Simulation summary

monoclinic FeO₆RuSb₂ (C2/m), at 5 GPa; DFT (PBE); volume per atom: 12.3 A^3/atom
27R-SiC (R3m); PET-MAD-S 1.6 (machine-learned potential); volume per atom: 10.4 A^3/atom; vs experiment: volume = 10.34 Å³/atom (27-layer polytype, diffraction)